{"compound": "trigonal BaMgBiH", "space_group": "P3m1, no. 156", "system": "neutral H-site vacancy, 32-atom cell", "method": "HSE06", "calculated width of the largest electronic gap close to EF [eV]": 0.906, "calculated occupied-unoccupied gap [eV]": 0.693, "total spin magnetic moment of the cell [μ_B]": 1, "largest on-site spin moment [μ_B]": 0.115}
{"compound": "triclinic In₇GaSe₆S₂", "space_group": "P1, no. 1", "system": "neutral Se-site vacancy (site 3 of 6), 32-atom cell", "method": "GW (G0W0@r²SCAN)", "calculated width of the largest electronic gap close to EF [eV]": 1.014, "calculated occupied-unoccupied gap [eV]": 1.014}
{"compound": "chalcopyrite CuInS₂", "space_group": "I4̄2d, no. 122", "system": "Ge incorporated on the S sublattice, 1 in 16", "experimental value": "undoped CuInS2 (chalcopyrite, I-42d): band gap 1.5 eV (298 K)", "method": "HISS", "calculated width of the largest electronic gap close to EF [eV]": 0.582, "calculated occupied-unoccupied gap [eV]": 0.582}
{"compound": "orthorhombic CdZn₃Se₂Te₂", "space_group": "Amm2, no. 38", "method": "r2SCAN", "calculated width of the largest electronic gap close to EF [eV]": 1.107, "calculated occupied-unoccupied gap [eV]": 1.107}
{"compound": "antiperovskite Ca3SnO", "space_group": "Pm-3m", "system": "Bi substituting for Sn, 1 in 8", "method": "HSE06", "calculated width of the largest electronic gap close to EF [eV]": 0.225, "total spin magnetic moment of the cell [μ_B]": 1.002, "largest on-site spin moment [μ_B]": 0.014}
{"compound": "HgZnS2", "space_group": "Pmc21", "method": "HSE06", "calculated width of the largest electronic gap close to EF [eV]": 1.608, "calculated occupied-unoccupied gap [eV]": 1.608}
{"compound": "orthorhombic ordered In₀.₁₂₅Ga₀.₈₇₅P", "space_group": "Amm2, no. 38", "system": "neutral P-site vacancy (site 2 of 4), 32-atom cell", "method": "HSE06", "calculated width of the largest electronic gap close to EF [eV]": 0.523, "calculated occupied-unoccupied gap [eV]": 0.000}
{"compound": "KTlCl2", "space_group": "R-3m", "system": "neutral H interstitial, 28-atom cell", "method": "DD-PBE0", "calculated width of the largest electronic gap close to EF [eV]": 4.436, "calculated occupied-unoccupied gap [eV]": 4.436, "total spin magnetic moment of the cell [μ_B]": 1}
{"compound": "triclinic La₂ScFeO₆", "space_group": "P1̄, no. 2", "system": "neutral La-site vacancy, 30-atom cell", "method": "HSE06", "remark": "not the ground state; doubtful", "calculated width of the largest electronic gap close to EF [eV]": 1.425}
{"compound": "α-K₂ZnBr₄", "space_group": "P2₁/m, no. 11", "system": "Cu incorporated on the Zn sublattice, 12.5% Cu", "method": "PBE0-1/3", "remark": "doubtful", "calculated width of the largest electronic gap close to EF [eV]": 3.651}
{"compound": "CdZn5O6", "space_group": "Cm", "method": "TPSSh", "calculated width of the largest electronic gap close to EF [eV]": 1.231, "calculated occupied-unoccupied gap [eV]": 1.231}
{"compound": "triclinic ZnIn₃AsSe₄", "space_group": "P1, no. 1", "system": "Ge incorporated on the In sublattice (site 2 of 3), 1 in 12", "method": "r2SCAN", "remark": "doubtful: the moment doesn't fit the electron count, so bands are partly filled on this k-mesh", "calculated width of the largest electronic gap close to EF [eV]": 0.858, "calculated occupied-unoccupied gap [eV]": 0.000}
{"compound": "triclinic Cd₂B₂O₅", "space_group": "P1̄, no. 2", "system": "Zn incorporated on the Cd sublattice (site 2 of 2), 1 in 8", "method": "BLYP+D3(BJ)", "calculated width of the largest electronic gap close to EF [eV]": 2.828, "calculated occupied-unoccupied gap [eV]": 2.828}
{"compound": "monoclinic Sr₂Sn₃O₈", "space_group": "C2/m, no. 12", "system": "Br incorporated on the O sublattice (site 2 of 3), 1 in 16", "method": "HSE06", "calculated width of the largest electronic gap close to EF [eV]": 3.500, "calculated occupied-unoccupied gap [eV]": 0.000}
{"compound": "orthorhombic IrGaS", "space_group": "Pmn2₁, no. 31", "system": "neutral S-site vacancy, 24-atom cell", "method": "HSE06", "calculated width of the largest electronic gap close to EF [eV]": 0.669, "calculated occupied-unoccupied gap [eV]": 0.669}
{"compound": "baddeleyite-type TaNO", "system": "Al incorporated on the Ta sublattice, 1 in 8", "experimental value": "undoped TaNO (P21/c): band gap 2.4 eV", "method": "HSE06", "calculated width of the largest electronic gap close to EF [eV]": 2.624, "calculated occupied-unoccupied gap [eV]": 2.624}
{"compound": "monoclinic CsBC₄N₄", "space_group": "C2/c, no. 15", "system": "Cd incorporated on the B sublattice, 1 in 4", "method": "HSE06", "remark": "doubtful: the cell isn't fully relaxed", "calculated width of the largest electronic gap close to EF [eV]": 5.491, "calculated occupied-unoccupied gap [eV]": 1.361, "total spin magnetic moment of the cell [μ_B]": 1, "largest on-site spin moment [μ_B]": 0.131}
{"compound": "monoclinic CdHgSSe", "space_group": "Cm, no. 8", "system": "neutral Se-site vacancy (next to 1 Cd and 3 Hg), 32-atom cell", "method": "HISS+SOC", "calculated width of the largest electronic gap close to EF [eV]": 1.748, "calculated occupied-unoccupied gap [eV]": 1.748}
{"compound": "ZrS3", "space_group": "P21/m", "experimental value": "optical gap 2.17 eV (monoclinic, single crystal, optical transmission)", "method": "rVV10", "calculated width of the largest electronic gap close to EF [eV]": 1.162, "calculated occupied-unoccupied gap [eV]": 1.162}
{"compound": "monoclinic Hg₃ZrS₂Cl₆", "space_group": "P2₁/c, no. 14", "system": "Cd incorporated on the Hg sublattice (site 1 of 2), 1 in 6", "method": "HSE06", "calculated width of the largest electronic gap close to EF [eV]": 3.941, "calculated occupied-unoccupied gap [eV]": 3.941}
{"compound": "orthorhombic Cs₂AuSb", "space_group": "Cmcm, no. 63", "system": "neutral Sb-site vacancy, 32-atom cell", "method": "HSE06", "calculated width of the largest electronic gap close to EF [eV]": 0.871, "total spin magnetic moment of the cell [μ_B]": 1, "largest on-site spin moment [μ_B]": 0.028}
{"compound": "tetragonal SrTiO₃", "space_group": "I4/mcm, no. 140", "system": "Ag incorporated on the Ti sublattice, 1 in 8", "experimental value": "undoped SrTiO3 (perovskite, I4/mcm): band gap 3.22 eV (single crystal, 8 K, photoluminescence)", "method": "optB86b-vdW", "calculated width of the largest electronic gap close to EF [eV]": 0.756, "calculated occupied-unoccupied gap [eV]": 0.000}
{"compound": "In3Al4P2As5", "space_group": "P1", "system": "Se substituting for P (site 2 of 2), 1 in 4", "method": "r²SCAN+D3(BJ)-ATM", "calculated width of the largest electronic gap close to EF [eV]": 1.517, "calculated occupied-unoccupied gap [eV]": 0.000}
{"compound": "orthorhombic Y₃O₄Br", "space_group": "Cmcm, no. 63", "method": "HSE06", "calculated width of the largest electronic gap close to EF [eV]": 5.818, "calculated occupied-unoccupied gap [eV]": 5.818}
{"compound": "tetragonal Mg₂AgInS₄", "space_group": "I4̄2m, no. 121", "system": "Bi incorporated on the S sublattice, 5% Bi", "method": "LDA", "remark": "doubtful", "calculated width of the largest electronic gap close to EF [eV]": 0.539}
{"compound": "cubic CsCdCl3", "space_group": "Pm-3m", "experimental value": "CsCdCl3 (P63/mmc): optical gap 4.75 eV (optical absorption)", "method": "LDA", "calculated width of the largest electronic gap close to EF [eV]": 1.436, "calculated occupied-unoccupied gap [eV]": 1.436}
{"compound": "ZrNb3O6", "space_group": "R-3", "system": "W substituting for Nb, 1 in 12", "method": "HSE06", "calculated width of the largest electronic gap close to EF [eV]": 0.992, "calculated occupied-unoccupied gap [eV]": 0.893, "total spin magnetic moment of the cell [μ_B]": 1, "largest on-site spin moment [μ_B]": 0.424}
{"compound": "Al2In13Ga9Se24", "space_group": "P31m", "system": "middle pair", "method": "r²SCAN+D3(BJ)", "calculated width of the largest electronic gap close to EF [eV]": 0.966, "calculated occupied-unoccupied gap [eV]": 0.966}
{"compound": "cubic TaMnCoGa", "space_group": "F4̄3m, no. 216", "method": "HSE06", "calculated width of the largest electronic gap close to EF [eV]": 1.136, "calculated occupied-unoccupied gap [eV]": 1.136}
{"compound": "orthorhombic HgB₄O₇", "space_group": "Pmn2₁, no. 31", "method": "DD-RSH-CAM", "remark": "doubtful", "calculated width of the largest electronic gap close to EF [eV]": 5.114}
{"compound": "monoclinic KH₃Cu₂P₂O₈F₂", "space_group": "C2/m, no. 12", "method": "HISS", "remark": "doubtful", "calculated width of the largest electronic gap close to EF [eV]": 5.210}
{"compound": "monoclinic Sr₂LuBiO₆", "space_group": "P2₁/c, no. 14", "method": "HSEsol+SOC", "remark": "doubtful", "calculated width of the largest electronic gap close to EF [eV]": 3.528}